Calculated properties

When rhombohedral FeRh2In (space group R-3m, rhombohedral) ((0001) biaxial strain, ε = +2%) is calculated with SevenNet-0 (machine-learned potential) (remark: not the ground state), the volume is 15.6 Å³ per atom. When trigonal VTiSiC3 (space group P3m1, trigonal) is calculated with PBEsol, the volume is 11.4 Å³ per atom. When cubic ScZrRuPt (space group F-43m, cubic) is calculated with BLYP, the volume is 18.5 Å³ per atom. When unstrained MgSO4 (Pnma) is measured, the volume is 11.35 Å³/atom (diffraction). When tetragonal MgSO4 (space group I-4, tetragonal) (-0.5% [001] uniaxial strain) is calculated with OFR2, the volume is 16.0 Å³ per atom. In the lab, CaZnSn (P63mc) shows a volume of 23.86 Å³/atom (diffraction). When monoclinic CaZnSn (space group C2/m, monoclinic) is calculated with PBEsol, the volume is 23.2 Å³ per atom. We ran MS2 on tetragonal HfZnGa2 (space group P4/mmm, tetragonal) and found that its volume is 15.9 Å³ per atom. When trigonal Cd6S5Se (space group P3m1, trigonal) is calculated with OFR2, the volume is 25.5 Å³ per atom. We ran vdW-DF3-opt1 on tetragonal ordered Sc0.5Al0.5N (space group P4/mmm, tetragonal) and found that its volume is 10.0 Å³ per atom. We ran SCAN0 on tetragonal Ag2CuPSe4 (space group I-4, tetragonal) and found that its volume is 23.0 Å³ per atom. Experiment gives KLiSe (P4/nmm) a volume of 24.62 Å³/atom (diffraction). When tetragonal KLiSe (space group P4/nmm, tetragonal) is calculated with PBEsol, the volume is 23.8 Å³ per atom. We ran PET-OMat-S (machine-learned potential) on tetragonal CuGeP2 (space group I-42d, tetragonal) and found that its volume is 19.1 Å³ per atom. When tetragonal ZnNiGaAl (space group P4mm, tetragonal) is calculated with SCAN, the volume is 13.2 Å³ per atom.